trigonal AlAs₃GaIn (space group P3m1) | PET-MAD-S 1.6 (machine-learned potential) | volume: 25 Å³ per atom
rock-salt titanium mononitride (space group Fm-3m), biaxially strained by +1.5% in the (110) plane | GGA-PBE | volume: 10 Å³ per atom [lab value: unstrained TiN (Fm-3m): volume 9.51 Å³/atom (diffraction)]
monoclinic Pt₃Si₄Ti (space group Pm), biaxially strained by -1.5% in the (001) plane | GGA-PBEsol | volume: 15 Å³ per atom
orthorhombic NbSi₆Ta₂ (space group C222), biaxially strained by +2% in the (001) plane | PET-OMat-S (machine-learned potential) | volume: 15 Å³ per atom